{"formula": "rhombohedral ordered Hg0.5Cd0.5S0.5Te0.5", "sg": "R3m", "xc": "vdW-DF2", "atomic volume [Å³/atom]": 34.5}
{"formula": "monoclinic Lu2AlNbO7", "sg": "Cm", "xc": "MACE-MPA-0 (machine-learned potential)", "atomic volume [Å³/atom]": 14.4}
{"formula": "orthorhombic Sc6S2OSe6", "sg": "Imm2", "xc": "DFT (PBEsol)", "ΔEf [eV atom⁻¹]": -1.59}
{"formula": "RbI", "sg": "R3m", "xc": "DFT (PBEsol)", "computed electronic band gap [eV]": 3.69, "experiment": "RbI (rocksalt, Fm-3m): band gap = 6.1 eV"}
{"formula": "Sc4InGaN2", "sg": "P-6m2", "xc": "MACE-MPA-0 (machine-learned potential)", "min. optical phonon freq. at Γ (imag. as negative) [cm^-1]": 56.98}
{"formula": "monoclinic C6H2F4 (tetrafluorobenzene)", "sg": "P2_1/c", "case": "at 4 GPa", "xc": "PET-OMat-S+D3(BJ) (machine-learned potential)", "remark": "without LO-TO splitting", "highest phonon wavenumber at q = 0 (without LO–TO splitting) [cm^-1]": 3256}
{"formula": "rhombohedral TcF6 (technetium(VI) fluoride)", "sg": "R-3", "case": "at 4 GPa", "xc": "r²SCAN+D3(BJ)", "remark": "doubtful", "unit-cell parameter c [Å]": 12.88, "volume change [%]": -14.23}
{"formula": "triclinic C6H10Cl4N4Pt", "sg": "P-1", "xc": "v2-sregTM", "computed minimum vertical band gap [eV]": 2.577}